formula  symmetry  system  experimental value  method  result
tetragonal ZrNi8  I4/mmm  spins ferromagnetic  -  DFT (r2SCAN)  density of states N(E) averaged over approximately E_F ± 0.4 eV 0.964 states/eV per atom; degree of spin polarisation around E_F -62.88 %; maximum local spin moment 0.507 μ_B
trigonal Mo2Re2S7Se  P3m1  at 1 GPa  -  DFT-LDA  density of states N(E) averaged over approximately E_F ± 0.4 eV 0.489 states/eV per atom
monoclinic Nb3Mo2VC2N4  Cm  -  -  HSE12s  density of states N(E) averaged over approximately E_F ± 0.4 eV 0.266 states/eV per atom
monoclinic Sn2TiPtSe8  P2/m  at 2 GPa  -  r2SCAN+rVV10  density of states N(E) averaged over approximately E_F ± 0.4 eV 0.215 states/eV per atom
hexagonal Sb3Te4  P6_3/m  on the lattice of Sb3Se4  -  hybrid DFT (HSE06)  density of states N(E) averaged over approximately E_F ± 0.4 eV 0.393 states/eV per atom
orthorhombic PdPbS  Pca2_1  -  -  LAK  density of states N(E) averaged over approximately E_F ± 0.4 eV 0.239 states/eV per atom
trigonal Nb2V2S5Se3  P3m1  at 3 GPa  -  rev-vdW-DF2  density of states N(E) averaged over approximately E_F ± 0.4 eV 0.601 states/eV per atom; degree of spin polarisation around E_F 4.59 %; maximum local spin moment 0.545 μ_B
trigonal In3B5N5P3  P3m1  -  -  vdW-DF3-opt1  density of states N(E) averaged over approximately E_F ± 0.4 eV 0.318 states/eV per atom
trigonal PbTa5C3Ge3  P3m1  -  -  optB88-vdW  density of states N(E) averaged over approximately E_F ± 0.4 eV 0.578 states/eV per atom
rhombohedral PbSi7C3Ge5  R3m  at 8 GPa  -  DFT (r2SCAN)  density of states N(E) averaged over approximately E_F ± 0.4 eV 0.101 states/eV per atom
monoclinic MgLaIrGe2  C2  -  -  DFT (r2SCAN)  density of states N(E) averaged over approximately E_F ± 0.4 eV 0.410 states/eV per atom; relative energy E_rel (reference: I-4m2 ordering) 14.75 meV/atom
monoclinic Ni6Ag2SnPb11  Pm  -  -  hybrid DFT (HSE06)  density of states N(E) averaged over approximately E_F ± 0.4 eV 0.391 states/eV per atom
monoclinic CoAg3Au2Sn8  Pm  -  -  DFT (PBEsol)  density of states N(E) averaged over approximately E_F ± 0.4 eV 0.443 states/eV per atom
UAu2  Cmmm  -  UAu2 (P6/mmm): ordered moment 1 μB (for U, 2 K, magnetometry and neutron diffraction)  rev-vdW-DF2  density of states N(E) averaged over approximately E_F ± 0.4 eV 1.543 states/eV per atom; maximum local spin moment 2.406 μ_B
orthorhombic CaCoIn  Pnma  -  -  DFT (PBEsol)  density of states N(E) averaged over approximately E_F ± 0.4 eV 1.006 states/eV per atom
PbRuO3  Pnma  -  -  DFT-LDA  density of states N(E) averaged over approximately E_F ± 0.4 eV 0.756 states/eV per atom; degree of spin polarisation around E_F -3.66 %; maximum local spin moment 0.301 μ_B